Calculated properties

Calculations on WNb2TiN4 [P3m1] with rev-vdW-DF2 yield a volume of 10.4 Å³ per atom.

Calculations on CuAuBaGe2 [I-4m2] with PET-OMat-S (machine-learned potential) yield a volume of 22.1 Å³ per atom.

Calculations on Ca4N2ClI [P-6m2] (-2% strain applied along the [11-20] axis) with GGA-PBEsol yield a volume of 20.0 Å³ per atom.

Calculations on In4SbPBi2 [I-4] with vdW-DF2 yield a volume of 38.8 Å³ per atom.

With HISS, we obtain for MnP-type nickel monosilicide (+2.25% strain applied along the [010] axis) a volume of 11.7 Å³ per atom. When unstrained NiSi (Pnma) is measured, the volume is 12.09 Å³/atom (diffraction).

Calculations on ZrScBa2O6 [Fm-3m] with LDA yield a volume of 14.1 Å³ per atom.

Calculations on InAl3N2As2 [P3m1] with SOGGA yield a volume of 17.4 Å³ per atom.

With r²SCAN, we obtain for SnCaF6 [Fm-3m] a volume of 18.7 Å³ per atom.

With OFR2, we obtain for MgY2Cu [P4/mmm] a volume of 23.7 Å³ per atom.

Calculations on InRu2W [P4/mmm] with HSE06 yield a volume of 15.6 Å³ per atom.

Calculations on Zn3BeMg2Te6 [P3m1] with r²SCAN yield a volume of 29.3 Å³ per atom.

Calculations on LiY5S8 [I-4] with r²SCAN yield a volume of 20.5 Å³ per atom.